Computed values

1. tetragonal Mn2ZnGe2O7 (space group P-42_1m): PBE+U net spin moment 0.00 μB per atom
2. MnFe3 (space group P2/m), +3.38% shear strain between [001] and [010]: LDA (VWN) net spin moment 1.69 μB per atom
3. Mn2ZnAl (space group P4/mmm): DFT (PBEsol) net spin moment 1.26 μB per atom
4. Heusler MnCo2Si (space group Fm-3m): r2SCAN meta-GGA net spin moment 1.25 μB per atom; vs observed: saturation moment per atom 1.275 μB (L2_1 full Heusler)
5. tetragonal ferrous oxide (FeO) (space group I-4m2), at 1.5 GPa: MS2 net spin moment 0.00 μB per atom
6. CuMnSb (space group I-4m2), -1% uniaxial strain along [001]: DFT (PBE) net spin moment 0.00 μB per atom
7. ReO3-type iron trifluoride (space group Pm-3m), +1.6% biaxial strain in the (001) plane: PBE+U net spin moment 1.25 μB per atom
8. hexagonal ordered Mn2Ga0.5Al0.5C (space group P-6m2): DFT (PBEsol) net spin moment 0.79 μB per atom
9. Heusler Ni2MnSn (space group Fm-3m), +1.6% biaxial strain in the (111) plane, other dimensions held: BLYP net spin moment 1.00 μB per atom; vs observed: unstrained Ni2MnSn (Heusler, Fm-3m): saturation moment per atom 1.01 μB (10 K)
10. Cr2Te2O9 (space group Fdd2): PBE+U net spin moment 0.15 μB per atom
11. cubic CoPd (space group Pm-3m): revPBE net spin moment 1.15 μB per atom; vs observed: CoPd (Fm-3m): saturation moment per atom 1.16 μB (extrapolated to 0 K and infinite field, magnetic induction)
12. triclinic CuMnO2 (space group P-1): LDA+U net spin moment 0.00 μB per atom
13. SmPtGa3 (space group I-4m2): WC net spin moment 1.17 μB per atom
14. Rb4K2Ni2O5 (space group P42/mnm): PBE+U net spin moment 0.00 μB per atom
15. orthorhombic MnFePtPd (space group Pmmm): DFT (PBE) (remark: not the ground state) net spin moment 1.89 μB per atom
16. trigonal W2TiReS8 (space group P3m1): DFT (PBEsol) net spin moment 0.03 μB per atom
17. trigonal Co2Zn2Ta2O9 (space group P-3c1): PBE+U net spin moment 0.00 μB per atom
18. orthorhombic Mn2Fe3 (space group Fmmm), -3.6% biaxial strain in the (001) plane, other dimensions held: optB88-vdW net spin moment 1.43 μB per atom
19. orthorhombic TiVO4 (space group Cmmm), -1% uniaxial strain along [001]: PW91 net spin moment 0.17 μB per atom
20. rhombohedral NiPt (space group R-3m): WC net spin moment 0.47 μB per atom; vs observed: NiPt (disordered, Fm-3m): saturation moment per atom 0.25 μB (disordered, vibrating sample magnetometer)
21. hexagonal ScCrB2 (space group P6_3/mmc): DFT (PBE) net spin moment 0.00 μB per atom
22. rhombohedral Sc2FeAl3 (space group R-3m): LDA (VWN) net spin moment 0.22 μB per atom
23. monoclinic TiMnS4 (space group P2_1/c): PW91 net spin moment 0.35 μB per atom
24. Cs6NiCdO2 (space group P-6m2): DFT (PBEsol) net spin moment 0.09 μB per atom
25. monoclinic RhCoPd2 (space group C2/m): DFT (PBEsol) net spin moment 0.86 μB per atom
26. tetragonal Mn4AuZn3 (space group P4/mmm), -1% uniaxial strain along [100]: LDA (VWN) net spin moment 1.67 μB per atom
27. monoclinic Mn2OS (space group P2_1/m), -2.4% biaxial strain in the (100) plane: DFT (PBE) net spin moment 0.00 μB per atom
28. CuCrSbO4 (space group Imma): r2SCAN meta-GGA net spin moment 0.32 μB per atom
29. hexagonal MnCoSn (space group P6_3/mmc): DFT-LDA net spin moment 1.07 μB per atom; vs observed: saturation moment per atom 0.7 μB (Ni2In type)
30. trigonal TiPtSe2Te2 (space group P-3m1), at 4 GPa: DFT-LDA net spin moment 0.00 μB per atom
31. nickel (Ni): DFT (PBE) net spin moment 0.63 μB per atom; vs observed: saturation moment per atom 0.6 μB (bulk)
32. monoclinic CrAsPO7 (space group P2_1): r2SCAN meta-GGA net spin moment 0.20 μB per atom